Computed values

tetragonal GeO2, +2.25% (110) biaxial strain, out-of-plane dimension fixed; MACE-MPA-0 (machine-learned potential) (remark: without LO-TO splitting); highest-frequency Γ mode without LO–TO splitting 734 cm-1; vs lab value: unstrained GeO2 (rutile, P42/mnm): highest zone-centre phonon = 870 cm⁻¹ (single crystal, nonpolarized backscattering Raman)
dhcp Al [P6_3/mmc, No. 194], at a pressure of 6 GPa; r2SCAN (remark: without LO-TO splitting); highest-frequency Γ mode without LO–TO splitting 387 cm-1
SnC11 [P-6m2]; GFN1-xTB (tight binding) (remark: without LO-TO splitting); highest-frequency Γ mode without LO–TO splitting 2429 cm-1
CdAl [R-3m, No. 166]; PBE (remark: doubtful: the k-mesh, or the interpolation on it, may be too coarse; without LO-TO splitting); highest-frequency Γ mode without LO–TO splitting 173 cm-1
Y2AlGaO6 [R3, No. 146]; MACE-MPA-0 (machine-learned potential) (remark: without LO-TO splitting); highest-frequency Γ mode without LO–TO splitting 638 cm-1
corundum-type In2O3 [R-3c]; r2SCAN (remark: without LO-TO splitting); highest-frequency Γ mode without LO–TO splitting 611 cm-1; vs lab value: highest zone-centre phonon = 590 cm⁻¹ (the highest Raman-active mode, of Eg symmetry, at room temperature, by Raman scattering, on a powder)
MgGeN2 [P3m1, No. 156], at a pressure of 6 GPa; PET-OMat-S (machine-learned potential) (remark: without LO-TO splitting); highest-frequency Γ mode without LO–TO splitting 814 cm-1
MgCdNF [P3m1]; PET-OMat-S (machine-learned potential) (remark: without LO-TO splitting); highest-frequency Γ mode without LO–TO splitting 549 cm-1
Ga2SeS [P-6m2]; LDA (remark: without LO-TO splitting); highest-frequency Γ mode without LO–TO splitting 351 cm-1; vs lab value: GaSe0.5S0.5 (alloy, layered hexagonal, P63/mmc): highest zone-centre phonon = 340 cm⁻¹ (Raman spectroscopy)
ScBi2FeO6 [R3, No. 146], +2.25% biaxial strain parallel to (0001); PET-OMat-S (machine-learned potential) (remark: not the ground state; without LO-TO splitting); highest-frequency Γ mode without LO–TO splitting 604 cm-1
MnFeO3 [R3c, No. 161]; SevenNet-0 (machine-learned potential) (remark: not the ground state; without LO-TO splitting); highest-frequency Γ mode without LO–TO splitting 467 cm-1
cubic Na2MoO4; r2SCAN (remark: without LO-TO splitting); highest-frequency Γ mode without LO–TO splitting 910 cm-1; vs lab value: highest zone-centre phonon = 888 cm⁻¹ (cubic spinel, powder, 300 K, Raman spectroscopy)
InGaNSb [R3m, No. 160]; r2SCAN (remark: without LO-TO splitting); highest-frequency Γ mode without LO–TO splitting 552 cm-1
CaZrO3 [P3m1, No. 156], -1% biaxial strain parallel to (0001); LDA (remark: without LO-TO splitting); highest-frequency Γ mode without LO–TO splitting 628 cm-1
KMgSb [P4/nmm, No. 129], -3% (001) biaxial strain, out-of-plane dimension fixed; PBE (remark: without LO-TO splitting); highest-frequency Γ mode without LO–TO splitting 275 cm-1
B6P [R-3m, No. 166], at a pressure of 3 GPa; PBE (remark: without LO-TO splitting); highest-frequency Γ mode without LO–TO splitting 1059 cm-1
ScTaB4 [Pmmm, No. 47]; MACE-MPA-0 (machine-learned potential) (remark: without LO-TO splitting); highest-frequency Γ mode without LO–TO splitting 805 cm-1
TlGaSeTe [P-6m2]; PET-OMat-S+D3(BJ) (machine-learned potential) (remark: without LO-TO splitting); highest-frequency Γ mode without LO–TO splitting 272 cm-1
Sc3NbN4 [Pm-3m, No. 221], cell parameters taken from HfSc3N4; PBEsol (remark: without LO-TO splitting); highest-frequency Γ mode without LO–TO splitting 513 cm-1
Cd3CS [Pmmm, No. 47]; SevenNet-l3i5 (machine-learned potential) (remark: without LO-TO splitting); highest-frequency Γ mode without LO–TO splitting 653 cm-1
FePd3 [P4/mmm, No. 123]; PBEsol (remark: not the ground state; without LO-TO splitting); highest-frequency Γ mode without LO–TO splitting 261 cm-1
Fe2CoPt3Ni2 [Cmmm, No. 65]; SevenNet-0 (machine-learned potential) (remark: without LO-TO splitting); highest-frequency Γ mode without LO–TO splitting 226 cm-1
Zn6SeS2Te3 [P31m, No. 157]; PET-OMat-S (machine-learned potential) (remark: without LO-TO splitting); highest-frequency Γ mode without LO–TO splitting 278 cm-1
beta-Si3N4 [P63/m], at 4 GPa; non-SCC DFTB (tight binding) (remark: without LO-TO splitting); highest-frequency Γ mode without LO–TO splitting 1185 cm-1; vs lab value: Si3N4 (beta, P63/m) at ambient pressure: highest zone-centre phonon = 1045 cm⁻¹ (ceramic, 300 K, micro-Raman)